MnLiRb2H6 in P-3m1, No. 164 / PET-OMat-S (machine-learned potential) / formation energy from the elements: -0.2 eV/atom
Sc2AgCu2 in I4/mmm / vdW-DF-cx / density of states N(E) averaged over approximately E_F ± 0.2 eV: 0.607 states/eV per atom
Ni3Pd3Fe2 in Pmmm, No. 47, -1% equibiaxial strain in (001) / mBEEF / magnetization M: 1.2 μB/atom
Ti2CN in P-3m1, No. 164 / r2SCAN / V/N: 10 Å3/atom
Cu3LaSb2 in P-3m1, No. 164 / PBEsol / V/N: 20 Å3/atom
C4F6 in R-3m, No. 166 / SCAN0 / calculated minimum direct band gap: 8.708 eV
ZnPt2Co in P4mm, No. 99 / SevenNet-0 (machine-learned potential) / formation energy from the elements: -0.1 eV/atom
TiGe in P63/mmc, No. 194 / r2SCAN / wavenumber of the lowest-lying optical phonon at the Brillouin zone centre (negative if imaginary): 116.7 cm⁻¹
AmOCl, isolated sheet / PBEsol / magnetization M: 2.0 μB/atom
CrV3P4 in Pm, -2% biaxial strain in the (001) plane / r²SCAN+rVV10 (remark: doubtful: the average over energy may be far from the value at the Fermi level itself, and can even change the other way) / density of states N(E) averaged over approximately E_F ± 0.2 eV: 0.508 states/eV per atom
COTe in R3m, No. 160, under uniaxial strain of +1% in the [11-20] direction / rVV10 (remark: doubtful: the differences between the cells may be largely numerical noise or rounding) / wavenumber of the lowest-lying optical phonon at the Brillouin zone centre (negative if imaginary): 79.95 cm⁻¹
C14 Cr2Ti, under 3 GPa pressure / r2SCAN / calculated band gap: 0.0 eV
TaRuPb2O6 in P4/mmm, No. 123 / r²SCAN+rVV10 / magnetization M: 0.1 μB/atom
orthorhombic Re2U / LDA / V/N: 17 Å3/atom [observed: volume 18.12 Å³/atom (diffraction)]
Ni4EuSb2 in R-3m, No. 166 / PBEsol+SOC / magnetization M: 1.0 μB/atom
ZrAgAl in P-62m / r2SCAN / density of states N(E) averaged over approximately E_F ± 0.2 eV: 0.350 states/eV per atom / arithmetic mean of the Voigt and Reuss shear moduli: 58.64 GPa / isotropic Young's modulus in the Voigt–Reuss–Hill (VRH) scheme: 151.6 GPa / stiffness matrix element C11: 189.5 GPa / stiffness matrix element C12: 79.29 GPa / stiffness matrix element C13: 95.71 GPa
Sr2AgCuS2F2 in P-4m2 / PBEsol / optical extinction coefficient at a wavelength of 193 nm: 1.441
Zn7S3Te4 in R3m, No. 160 / SevenNet-0 (machine-learned potential) (remark: without LO-TO splitting) / highest-frequency Γ mode without LO–TO splitting: 281 cm⁻¹
AgCoLa2 in P21/m, No. 11, under uniaxial strain of +0.75% in the [010] direction / r2SCAN / density of states N(E) averaged over approximately E_F ± 0.2 eV: 0.696 states/eV per atom
Sc5Co4Ge in P4/mmm / PBEsol / stiffness matrix element C44: 55.99 GPa / ν (Hill average): 0.313 / isotropic aggregate V_P: 5.567 km/s / polycrystalline shear wave velocity: 2.905 km/s / Debye characteristic temperature from elastic data: 389.8 K
Ge2Te5 in C2/m, No. 12 / r2SCAN / V/N: 33 Å3/atom
Mo2PbCaO8 in I-4, No. 82 / SevenNet-l3i5 (machine-learned potential) / arithmetic mean of the Voigt and Reuss shear moduli: 24.87 GPa / isotropic Young's modulus in the Voigt–Reuss–Hill (VRH) scheme: 66.11 GPa / stiffness matrix element C11: 104.4 GPa / stiffness matrix element C12: 49.54 GPa / stiffness matrix element C13: 46.04 GPa / stiffness matrix element C33: 91.02 GPa
Nb4Ta3C2N5 in R3m, No. 160 / MACE-MPA-0 (machine-learned potential) / wavenumber of the lowest-lying optical phonon at the Brillouin zone centre (negative if imaginary): -49.07 cm⁻¹
Ni3PtGe2 in P4mm, No. 99 / HSE06 / density of states N(E) averaged over approximately E_F ± 0.2 eV: 0.133 states/eV per atom
W5Ti4Hf in P4/mmm, No. 123 / r2SCAN / density of states N(E) averaged over approximately E_F ± 0.2 eV: 1.506 states/eV per atom / arithmetic mean of the Voigt and Reuss shear moduli: 38.40 GPa / isotropic Young's modulus in the Voigt–Reuss–Hill (VRH) scheme: 108.0 GPa / stiffness matrix element C11: 228.7 GPa / stiffness matrix element C12: 157.2 GPa / stiffness matrix element C13: 182.3 GPa
MgCdZnHgTe4 in Pmm2, +1% uniaxial strain along [010] / mBJ / m_h* (harmonic average over directions): 0.340 m_0
HfAg3NaS4 in P-43m, No. 215 / MACE-MPA-0 (machine-learned potential) / formation energy from the elements: -0.8 eV/atom
LiHSe in Cc, No. 9 / r2SCAN / calculated band gap: 3.3 eV
Pd2Ti in I4/mmm, No. 139, under 15 GPa pressure / OFR2 / density of states N(E) averaged over approximately E_F ± 0.2 eV: 0.623 states/eV per atom / ⟨v_F⟩: 3.541 10⁵ m/s
MgTiF6 in P-31c, -1.5% uniaxial strain along [0001] / HSE06 / calculated minimum direct band gap: 7.043 eV / E_strain: 1.243 meV per atom / stress along the uniaxial loading direction (positive for tension): -1.517 GPa
AuAsSe in P21/m, at 1.5 GPa / PBEsol (remark: doubtful) / density of states N(E) averaged over approximately E_F ± 0.2 eV: 0.354 states/eV per atom
D03 AlFe3, under uniaxial strain of -0.75% in the [110] direction / MEAM (force field) / V/N: 12 Å3/atom